First-principles data

crystal  symmetry  case  method  remark  result  experiment
AgZn5  Cmmm  -1.5% uniaxial strain along [010]  r2SCAN+rVV10  -  density of electronic states g(E) within roughly 0.2 eV on either side of the Fermi level 0.278 states/eV per atom; E(ε) − E(0) 1.173 meV/atom; applied uniaxial stress (σ > 0 for tension) -1.553 GPa  -
monoclinic Sb5BP6  C2/m  -  PBEsol  -  mean first-shell distance at the Sb site 2.809 Å  -
monoclinic Ba2InGaO5  Cm  biaxially strained by +1% in the (001) plane  CAM-B3LYP  -  computed bandgap energy 6.45 eV  -
FeRh2Ge  I4/mmm  spins 120° spiral  PBEsol  -  net magnetization 0.00 Bohr magnetons per atom  FeRh2Ge (L21 type, tetragonally distorted, I4/mmm): saturation moment per atom 0.547 μB (77 K, in 3 kOe field, may be unsaturated)
triclinic Co2Ni3Pt5Cu6  P1  P1 ordering, 59% unlike pairs  HSE06  -  density of electronic states g(E) within roughly 0.4 eV on either side of the Fermi level 0.304 states/eV per atom; spin polarization around the Fermi energy -16.16 %; largest local spin magnetic moment μ_spin 2.357 μB  -
tetragonal Zr3HfCN3  P4/mmm  -  PBEsol  -  computed bandgap energy 0.00 eV  -
Sc3O  R-3c  -  mBEEF  doubtful: it includes the strain energy of another functional's geometry  formation enthalpy -1.55 eV per atom  -
CrSCl  Pmmn  -  rev-vdW-DF2+SOC  -  largest local spin magnetic moment μ_spin 2.883 μB; maximum magnitude of the site-projected orbital moment 0.025 μB  -
tetragonal MnPt3  P4/mmm  -  WC  not the ground state  density of electronic states g(E) within roughly 0.2 eV on either side of the Fermi level 1.133 states/eV per atom; mean Fermi velocity ⟨vF⟩ 3.906 10⁵ m/s; spin polarization around the Fermi energy 39.88 %; largest local spin magnetic moment μ_spin 3.306 μB; orbital contribution to the magnetic moment of the most magnetic element 0.085 μB  MnPt3 (Pm-3m): ordered moment 3.6 μB (for Mn)
In2TeSe  -  sheet  HLE17  doubtful  electron affinity (EA) 5.62 eV  -
orthorhombic IrCoRhAl4  Amm2  under biaxial strain of +2% in the (001) plane, other dimensions fixed  optB86b-vdW  -  density of electronic states g(E) within roughly 0.2 eV on either side of the Fermi level 0.467 states/eV per atom  -
orthorhombic Co5Ni  Cmmm  +1.6% uniaxial deformation along [100]  v2-sregTM  -  density of electronic states g(E) within roughly 0.2 eV on either side of the Fermi level 1.011 states/eV per atom; spin polarization around the Fermi energy -72.13 %; largest local spin magnetic moment μ_spin 1.786 μB  -
tetragonal CrRh4  I4/m  -  r²SCAN  -  V/N 13.7 Å³/atom  -
monoclinic C4HN5  P2_1/c  biaxially strained by +0.8% in the (010) plane  rVV10  -  electron band mass 2.51 mₑ  -
In5Ga3Se7S  P3m1  +0.8% biaxial strain in the (0001) plane  HSE06+D3  -  out-of-plane strain normal to (0001) -0.118 %  -
trigonal W2CrSe4Te2  P3m1  at 4 GPa  r2SCAN+rVV10  -  cell parameter a 3.305 Å; cell length c 19.78 Å; mass per unit volume 8.795 g/cm^3; mean nearest-neighbour (NN) spacing 2.543 Å; shortest W–X distance (X in the first shell) 2.527 Å; largest W–ligand distance in the first coordination shell 2.529 Å  -